DFT results

We ran r2SCAN meta-GGA on C40 vanadium disilicide in P6₂22, #180 ((112̄0) in-plane biaxial strain of +1%) (remark: without LO-TO splitting) and found that its highest optical phonon frequency at Γ is 412 cm⁻¹.
We ran rev-vdW-DF2 on trigonal ScGe₂GaSe₅ in P3m1, #156 and found that its electronic density of states near the Fermi level (within about 0.2 eV) is 0.348 states/eV per atom.
We ran DFT-LDA on tetragonal Cu₂CdSnTe₄ in I4̄2m, #121 (remark: without LO-TO splitting) and found that its highest optical phonon frequency at Γ is 188 cm⁻¹. When Cu2CdSnTe4 (I-42m) is measured, the highest zone-centre phonon is 196 cm⁻¹ (powder, Raman).
When monoclinic Mg₃AsClI₂ in Pm, #6 is calculated with GGA-PBEsol, the volume is 32.3 Å³ per atom.
We ran HSE06 hybrid DFT on rhombohedral KMg₄Sb₃ in R3̄m, #166 and found that its min. optical phonon freq. at Γ (imag. as negative) is 49.02 cm⁻¹.
We ran DFT-LDA on cubic Co₄Mn₃Fe in Im3̄m, #229 and found that its electronic density of states near the Fermi level (within about 0.4 eV) is 0.909 states/eV per atom, its spin polarization P close to the Fermi level is 47.55 % and its largest on-site spin moment is 2.771 μ_B.
We ran AM05 on Ga2Al2PAs3 in Pmm2 (remark: doubtful: it includes the strain energy of another functional's geometry) and found that its E_f is -0.38 eV atom⁻¹.
When H2SO4 in C2/c (at 6 GPa) is calculated with HSE06+D3(BJ), the calculated VBM–CBM gap is 8.96 eV.
We ran PET-OMat-S (machine-learned potential) on monoclinic ScGe₂SbTe₅ in Cm, #8 (remark: without LO-TO splitting) and found that its highest optical phonon frequency at Γ is 201 cm⁻¹.
When Ti4AgC2Sb in P-6m2 is calculated with PET-OMat-S (machine-learned potential), the volume is 14.7 Å³ per atom.
When orthorhombic SnSi₁₁ in Pmm2, #25 is calculated with GGA-PBEsol, the modulus of rigidity (Hill average) is 54.60 GPa, the VRH Young's modulus is 135.4 GPa, the polycrystalline Poisson's ratio ν (Hill average) is 0.240, the Vickers hardness (empirical model) is 8.245 GPa, the longitudinal sound velocity v_l (polycrystalline) is 7.537 km/s and the shear sound speed (polycrystalline) is 4.408 km/s.
We ran PET-MAD-S 1.6 (machine-learned potential) on rhombohedral Al₇P₂As₃Sb₂ in R3m, #160 and found that its E_f is -0.50 eV atom⁻¹.
We ran TM on rhombohedral Co₃PtAl₄ in R3, #146 and found that its total magnetic moment per atom is 0.23 μ_B/atom.
We ran DFT-LDA on tetragonal CaTi₂Ir₂ in I4/mmm, #139 (under an applied pressure of 2.5 GPa) and found that its electronic density of states near the Fermi level (within about 0.2 eV) is 0.829 states/eV per atom.
When K2AlInO4 in P2/m is calculated with r2SCAN meta-GGA, the min. optical phonon freq. at Γ (imag. as negative) is 115.6 cm⁻¹, the mean high-frequency relative permittivity is 3.333 and the long-wavelength refractive index n_∞ averaged over polarisation directions is 1.826.
When rhombohedral ordered In₀.₆Ga₀.₂Al₀.₂N in R3m, #160 is calculated with HSE06 hybrid DFT, the calculated VBM–CBM gap is 1.14 eV.
We ran SG4 on trigonal Na₂SnF₆ (sodium hexafluorostannate(IV)) in P3̄1m, #162 and found that its C33 is 64.39 GPa, its C44 is 29.99 GPa, its polycrystalline Poisson's ratio ν (Hill average) is 0.268, its longitudinal sound velocity v_l (polycrystalline) is 4.328 km/s, its shear sound speed (polycrystalline) is 2.437 km/s and its elastic-constant Debye temperature T_D is 334.3 K.
When monoclinic CaWO₄ (calcium wolframate) in P2/c, #13 is calculated with r2SCAN meta-GGA, the crystallographic density D_x is 6.197 g/cm^3, the average nearest-neighbour interatomic distance is 1.919 Å, the length of lattice vector a is 5.183 Å, the b-axis lattice constant is 5.739 Å, the unit-cell parameter c is 5.202 Å and the lattice angle β of the conventional cell is 94.23 °. Experiment gives CaWO4 (scheelite, I41/a) a density of 6.06 g/cm³ (298 K).
When tetragonal ordered Cs₀.₅Rb₁.₅Te in P4̄m2, #115 is calculated with GGA-PBEsol, the min. optical phonon freq. at Γ (imag. as negative) is 43.28 cm⁻¹, the mean high-frequency relative permittivity is 3.558 and the long-wavelength refractive index n_∞ averaged over polarisation directions is 1.886.
We ran GGA-PBEsol on trigonal ordered Sc₁.₅In₀.₅YN₃ in P3m1, #156 and found that its K_0 is 190 GPa.
When L10 VPt is calculated with PET-OMAD-S (machine-learned potential) (remark: without LO-TO splitting), the highest optical phonon frequency at Γ is 232 cm⁻¹.
When MgLaPd2Ge in I-4m2 is calculated with r2SCAN meta-GGA, the ρ(300 K) is 65.9 micro-ohm cm.
When monoclinic N (elemental nitrogen) in C2/c, #15 (under uniaxial strain of +2% in the [001] direction) is calculated with revPBE0, the calculated VBM–CBM gap is 10.43 eV. In the lab, N2 (Pa-3) shows an optical gap of 8.5 eV (film, 6 K, VUV absorption).
When tetragonal Pb₄Bi₂O in I4/mmm, #139 (fixed Ca₄Bi₂O cell) is calculated with GGA-PBEsol, the min. optical phonon freq. at Γ (imag. as negative) is -173.5 cm⁻¹.